Simulation summary

Formula	Symmetry	Case	Functional	Remark	Result	experiment
In2Ga2PSb3	Amm2	+1.6% biaxial strain in the (001) plane	DFT (PBE)	-	computed energy gap 0.0 eV	-
TiB	Pnma	+1.6% biaxial strain in the (001) plane	DFT (PBEsol)	-	distance from Ti to its farthest first-shell neighbor 2.515 Å; perpendicular strain ε_⊥ along the (001) normal -0.610 %	-
Ga3AlN4	Pm	+1.5% shear strain between [010] and [001]	DFT (PBEsol)	-	average nearest-neighbour interatomic distance 1.917 Å; minimum distance from N to its nearest neighbors 1.895 Å; distance from N to its farthest first-shell neighbor 1.961 Å	-
copper	Fm-3m	-	SCAN	-	mean atomic volume 11 Å3/atom	volume 11.81 Å³/atom (diffraction)
CsKAgBiBr6	F-43m	+1.5% biaxial strain in the (110) plane	DFT (PBEsol)	doubtful	CBM effective mass 0.28 m_e	-
LiMg7	P-6m2	+1% biaxial strain in the (0001) plane	MEAM (force field)	-	lowest ω_opt(Γ) (< 0 if imaginary) 105.6 cm^-1	-
niobium pentoxide	C2/m	-	HSE03	-	computed energy gap 3.8 eV	Nb2O5 (phase not stated): band gap 3.4 eV (n-type)
strontium aluminum tantalate	C2/m	-	DFT (PBE)	-	mean atomic volume 12 Å3/atom	-
bcc lithium	-	-	DFT (PBE)	-	density of states within about 0.2 eV of the Fermi energy 0.479 states/eV per atom; mean carrier speed at the Fermi energy 8.397 10⁵ m/s; direction-averaged ω_p 6.719 eV; ρ_0λ averaged over transport directions 9.435 10⁻¹⁶ Ω m²	plasma energy 6.4 eV (by fitting optical data)
InGa3Al2As6	P3m1	+1% biaxial strain in the (11-20) plane, other dimensions held	r2SCAN meta-GGA	-	average nearest-neighbour interatomic distance 2.490 Å; minimum distance from In to its nearest neighbors 2.577 Å; distance from In to its farthest first-shell neighbor 2.662 Å	-
Mg2SeTe	R3m	-	DFT (PBEsol)	-	lowest ω_opt(Γ) (< 0 if imaginary) 44.07 cm^-1	-
CdFeSTe	Pmmm	-	r2SCAN meta-GGA	-	computed energy gap 0.0 eV	-